* Hg2PbSiP4 (I-4): PBEsol bulk modulus 68 GPa
* TiIrCo4 (#216), uniaxial strain ∥ [001]: +2.4%, transverse dimensions constant: MS-B86bl (remark: doubtful) net moment 1.04 μB/atom
* Au4Ge (P4/nbm): r2SCAN reflectance at 589 nm 71.95 %, refractive index at 589 nm 2.354, extinction coefficient at 589 nm 4.724, extinction coefficient at 193 nm 1.767
* La4SnPbO10 (P2/m), +4.5% uniaxial strain along [010]: PET-OMat-S (machine-learned potential) energy relative to the unstrained cell 17.34 meV/atom, uniaxial stress, positive in tension 8.732 GPa
* VPtSe4 (#12), same cell size and shape as MnPtSe4: r2SCAN+rVV10 computed band gap 0.00 eV
* AgBGeSe4 (#82): PBEsol+D3(BJ) computed band gap 1.33 eV
* Re3Si (Pm-3n): MACE-MPA-0 (machine-learned potential) energy of formation 0.26 eV/atom; vs expt.: Re3Si (phase not stated): formation enthalpy -12.6 kcal/mol (298 K)
* HfTiRh6In4 (#38): PBEsol volume 16.0 Å³/atom
* Bi3Se4 (R-3m), +2% uniaxial strain along [0001], other dimensions held: GFN1-xTB (tight binding) (remark: doubtful: it relaxed to a cell whose proportions differ from the given one's by over 8%) energy relative to the unstrained cell 1.315 meV/atom, uniaxial stress, positive in tension 0.764 GPa
* SnTiBr6 (#225): HSE06 onset of strong absorption (10 per μm) 2.725 eV, reflectance at 589 nm 21.65 %, refractive index at 589 nm 2.740, extinction coefficient at 589 nm 0.002, refractive index at 193 nm 1.056, extinction coefficient at 193 nm 0.748
* Sr2Cu6Sn (C2/m): WC density of states within about 0.2 eV of the Fermi level 0.409 states/eV per atom
* Pb2Bi2S3Po2 (#164): rVV10 volume 31.1 Å³/atom
* WRuCo4 (F-43m): PBEsol+DMFT largest lasting moment of a d shell in the paramagnet 0.443 μB, largest instantaneous moment of a d shell 1.548 μB, mass enhancement of the quasiparticles 1.596
* RbN3 (#166): LDA lowest optical phonon at the zone centre (negative if imaginary) 139.0 cm⁻¹
* IrPO2F6 (#65): MS1 (remark: doubtful: it includes the strain energy of another functional's geometry) energy of formation -1.30 eV/atom
* W2Ru3Ni (#8), under biaxial strain of +2.4% in the (100) plane, other dimensions fixed: optPBE-vdW density of states within about 0.2 eV of the Fermi level 1.166 states/eV per atom, energy relative to the unstrained cell 27.79 meV/atom, mean in-plane stress, positive in tension 12.39 GPa
* Co2PtNi (#123), under biaxial strain of -2.4% in the (001) plane, other dimensions fixed: PBEsol net moment 1.11 μB/atom
* Pd5As (#12): HSE06 density of states within about 0.4 eV of the Fermi level 0.378 states/eV per atom
* C10H12P2O4 (#2), at 2 GPa: HSEsol computed smallest direct gap 4.385 eV
* Hf5AlC2 (#187): PBEsol volume 16.9 Å³/atom
* SrAg2GeS3Se (#4): optB88-vdW computed smallest direct gap 0.452 eV
* TiFe2Si (Fm-3m): HSE06 computed smallest direct gap 2.113 eV; vs expt.: TiFe2Si (full Heusler L2_1, Fm-3m): band gap 0.4 eV (film, 300 K, optical absorption)
* VReFe4 (#216): rMS-RPBEl (remark: doubtful) net moment 1.03 μB/atom
* TiRu (#74): PET-OMat-S (machine-learned potential) volume 14.8 Å³/atom; vs expt.: TiRu (Pm-3m): volume 14.47 Å³/atom (diffraction)